We ran PBE0 on wurtzite CdTe (P63mc) and found that its calculated electronic band gap is 2.01 eV. When CdTe (P63mc) is measured, the band gap is 1.47 eV (film, UV-Vis absorption). We ran HSE06@PBE on Ge5 Pb1 Si10 (No. 1) (remark: doubtful: the step to a band edge, which was taken from another method's bands, may not hold here) and found that its calculated electronic band gap is 0.81 eV. We ran HSE06@PBE on Cd2 S1 Se1 (No. 160) and found that its calculated electronic band gap is 1.40 eV. We ran r2SCAN+rVV10 on As1 Ni1 Se3 (No. 12) (at 4.5 gigapascals) and found that its calculated electronic band gap is 0.00 eV. When Pb3SnSTe3 (P4/mmm) (+0.5% biaxial strain in the (001) plane) is calculated with DFT (PBEsol), the calculated electronic band gap is 0.00 eV. When Hf3 O8 Ti1 (No. 123) (at 20 gigapascals) is calculated with optB86b-vdW+U, the calculated electronic band gap is 1.98 eV. When C2 Hf1 Si1 (No. 156) is calculated with GW (G0W0 from PBE), the calculated electronic band gap is 1.58 eV. We ran DFT (PBE) on Nb3 O8 Zr1 (No. 25) and found that its calculated electronic band gap is 0.00 eV.